Calculated properties

Calculations on Zr4FeNiAs2 in Pm with N12 yield a volume of 17.0 Å³ per atom.
Calculations on PtDySb in I-4m2 (-1% [001] uniaxial strain) with GGA-PBEsol yield a volume of 23.2 Å³ per atom.
Calculations on Cu2AgCl4 in P-42m (1 GPa) with GFN1-xTB (tight binding) yield a volume of 24.8 Å³ per atom.
With r²SCAN, we obtain for K3NbO2SeS in Cmm2 a volume of 28.2 Å³ per atom.
With GGA-PBEsol, we obtain for AlGa3Au2Ca2 in Cm (+3.6% [100] uniaxial strain) a volume of 19.8 Å³ per atom.
With MACE-MPA-0 (machine-learned potential), we obtain for LiZrPdAl in P-43m a volume of 16.3 Å³ per atom.
With PET-OMat-S (machine-learned potential), we obtain for Ni3CoTi4Ge4 in I-42m a volume of 14.2 Å³ per atom.
With PET-MAD-S 1.6 (machine-learned potential), we obtain for Lu2C3N6 in C2/m a volume of 12.1 Å³ per atom. In the lab, Lu2C3N6 (R32) shows a volume of 15.16 Å³/atom (293 K, diffraction).
Calculations on NiNb2O6 in Cmmm with r²SCAN (remark: not the ground state) yield a volume of 11.3 Å³ per atom. Experimentally, NiNb2O6 (Pbcn) has a volume of 11.16 Å³/atom (diffraction).
Calculations on L12 FePt3 in Pm-3m (-0.8% biaxial strain in the (001) plane) with MEAM (force field) (remark: not the ground state) yield a volume of 14.1 Å³ per atom. In experiments on unstrained FePt3 (Pm-3m), the volume is 14.42 Å³/atom (diffraction).
Calculations on Ga2Mn2Yb in I4/mmm with MACE-MPA-0 (machine-learned potential) (remark: not the ground state) yield a volume of 18.2 Å³ per atom.
With HSE06+D3, we obtain for C6H2F4O2 in P21/c a volume of 10.7 Å³ per atom.
Calculations on ZrCoSi in Pnma (-1.2% biaxial strain in the (010) plane) with r²SCAN yield a volume of 14.4 Å³ per atom.
With TM, we obtain for HfCs2F4Br2 in C2/m (remark: doubtful: it relaxed to a cell whose proportions differ from the given one's by over 8%) a volume of 25.6 Å³ per atom.
With r²SCAN, we obtain for Cu5Ge in R32 a volume of 12.0 Å³ per atom.
With r²SCAN, we obtain for IrCa3O6 in Fm-3m a volume of 13.5 Å³ per atom.
With r2SCAN+rVV10, we obtain for GeSe3 in P21/m ((001)-plane biaxial strain: -0.8%) a volume of 24.4 Å³ per atom.
Calculations on BaNiF6 (barium hexafluoronickelate(IV)) in R-3m ((0001)-plane biaxial strain: +1.5%) with SevenNet-l3i5 (machine-learned potential) yield a volume of 14.4 Å³ per atom.
Calculations on L12 Pt3Ge in Pm-3m with MS2 yield a volume of 14.9 Å³ per atom.
Calculations on ordered Cd0.375Hg0.625Te in R3m with PBEsol+D3(BJ) yield a volume of 33.5 Å³ per atom.
Calculations on AlRu4Nb2Ti in R-3m ((0001)-plane biaxial strain: +2%) with SevenNet-0 (machine-learned potential) yield a volume of 15.3 Å³ per atom.
Calculations on NbTa2B6 in R-3m with r²SCAN yield a volume of 9.2 Å³ per atom.
Calculations on HgZn5Ni8Ge2 in Cmmm with SevenNet-0 (machine-learned potential) yield a volume of 12.7 Å³ per atom.
With r²SCAN, we obtain for ε-tantalum nitride in P-62m (+1% [1-100] uniaxial strain) a volume of 11.5 Å³ per atom. When unstrained TaN (P-62m) is measured, the volume is 11.34 Å³/atom (diffraction).
Calculations on Co3Pt in I4/mmm with GGA-PBEsol yield a volume of 11.7 Å³ per atom.
With MACE-MPA-0 (machine-learned potential), we obtain for Ni5Nb in F-43m (1.5 GPa) a volume of 12.0 Å³ per atom.
With rVV10, we obtain for C4H4N8O2 in P21/c (+2.4% uniaxial strain along [001]) a volume of 9.9 Å³ per atom. When unstrained C4H4N8O2 (P21/c) is measured, the volume is 10.03 Å³/atom (153 K, diffraction).
Calculations on C17Fe5NiO16 in P-1 with r2SCAN+D3(BJ) (remark: doubtful: the cell isn't fully relaxed) yield a volume of 14.4 Å³ per atom. When it is measured, the volume is 15.32 Å³/atom (296 K, diffraction).
Calculations on Pd2Si (palladium silicide) in Fm-3m with LDA yield a volume of 14.7 Å³ per atom. Experiment gives Pd2Si (P-62m) a volume of 13.94 Å³/atom (diffraction).
Calculations on Zn3Hg2MgTe6 in P3m1 ((10-10)-plane biaxial strain: -3.6%) with r²SCAN yield a volume of 30.5 Å³ per atom.
With r²SCAN, we obtain for InZrNbC in P-3m1 a volume of 17.1 Å³ per atom.
With r²SCAN, we obtain for Zr2WC2 in P4/mbm a volume of 13.0 Å³ per atom.